With optB86b-vdW, we obtain for Tl2S3 (P63mc) an E_form of -0.1 eV/atom.
With r²SCAN+rVV10, we obtain for hexagonal BeHfSi (No. 187) a degree of current spin polarization (negative when minority-spin dominated) of 0.00 %, an rms Fermi velocity of 6.49 10⁵ m/s, a lowest plasma frequency ωp along any direction of 2.67 eV, a resistivity–mean free path product of 44.8 10⁻¹⁶ Ω m², a (ρλ)_min (best transport axis) of 42.2 10⁻¹⁶ Ω m² and a ρλ along the worst axis of 46.2 10⁻¹⁶ Ω m².
With HSE06, we obtain for tetragonal ordered PtTe0.5Se0.5 (No. 94) an E_form of -0.4 eV/atom.
With r2SCAN, we obtain for orthorhombic Cs2GeCl3F (No. 62) a modulus of rigidity of 6 GPa and a Young's modulus of elasticity of 15 GPa.
Calculations on t-hafnia with r2SCAN yield a volumetric mass density of 10.50 g cm⁻³ and an E_coh of 7.77 eV/atom. Experimentally, HfO2 (monoclinic, P21/c) has a cohesive energy of 7.6959 eV per atom (0 K). Experimentally, HfO2 (phase not stated) has a density of 10.2 g/cm³.
With Meep, on r²SCAN, we obtain for orthorhombic NiTaB (No. 62) a dense-line contrast of the mask of 96.6 % and a mask-induced best-focus difference between two pitches of 5.1 nm.
Calculations on Li2NiSnO4 (P2/m) with r²SCAN+U yield an E_form of -1.9 eV/atom.
Calculations on orthorhombic SeO2 (selenium dioxide) (No. 19) with r²SCAN+rVV10 yield an E_form of -0.7 eV/atom. Measurements on SeO2 (P42/mbc) find a formation enthalpy of -56.33 kcal/mol (298 K).
With r2SCAN, we obtain for SrCuZn2 (Cmcm) a compression modulus of 49 GPa.
Calculations on Ba2LaAgTi4O12 (I4/mmm) with HSE06 yield a computed E_gap with SO coupling of 3.14 eV, a volumetric mass density of 6.21 g cm⁻³ and an energy relative to competing phases of 51 meV per atom.
With r2SCAN, we obtain for monoclinic TaCaBaN3 (No. 15) a compression modulus of 113 GPa.
Calculations on trigonal Mg12LuLiSe13S (No. 156) (gap: G0W0, wavelength: 589, thickness: 500) with an independent-particle absorption spectrum (r²SCAN, shifted to G0W0's gap) yield a computed absorption onset offset E_onset − Eg of 0.90 eV, a refractive index n (λ = 589 nm) of 2.38 and a birefringence at 589 nm of 0.020.
With HSE06, we obtain for rhombohedral Ag3BO3 (silver orthoborate) (No. 167) a mean atomic volume of 14 Å^3/atom. In the lab, it shows a volume of 13.59 Å³/atom (diffraction).
Calculations on tetragonal TaMgLaO5 (No. 129) with r2SCAN yield a mean atomic volume of 15 Å^3/atom.
With HSE06, we obtain for tetragonal ZnSi6P2 (No. 141) a computed minimum direct energy gap of 0.71 eV.
Calculations on monoclinic Cu2Ge3O8 (No. 12) with r²SCAN+U yield a compression modulus of 166 GPa.
With phonons alone in r²SCAN, at 300 K, we obtain for tetragonal Sc4MgN4 (No. 139) (spin-orbit: if heavy) a resistivity due to phonon scattering at 300 K, calculated with the r2SCAN functional and any correction for spin-orbit interaction of 45.98 μΩ-cm and an electron mean free path λ at 300 K (r2SCAN, with any SOC correction) of 19.8 nm.
Calculations on trigonal PtPd3NaKSe6 (No. 156) with HSE06 yield a computed band gap of 1.6 eV.
Calculations on cubic CdAgP (No. 216) with Meep, on r²SCAN yield a wire-grid extinction ratio (ER) at λ = 248 nm of 31.0 dB and a transmittance of the wire-grid polariser at a wavelength of 248 nm of 48 %.
With r2SCAN, we obtain for tetragonal ScGeSe (No. 129) (spin-orbit: if heavy) a r2SCAN resistivity of a square wire of width 8 nm at 300 K, including any spin-orbit correction of 32.1 μΩ-cm.
Calculations on hexagonal Ni27Sm12Sb20 (No. 174) with r²SCAN+rVV10 yield a mean atomic volume of 19 Å^3/atom.
Calculations on triclinic Ta3Cu4AgO12 (No. 2) with r²SCAN+U yield an E_form of -2.0 eV/atom.
Calculations on YBi15O24 (Pm) with r2SCAN yield a high-frequency dielectric constant ε∞ (r2SCAN) of 5.66.
Calculations on the (10-11) surface of hexagonal Co3Mn3Ge2P (No. 189) with r2SCAN yield a vacuum work function of 4.3 eV.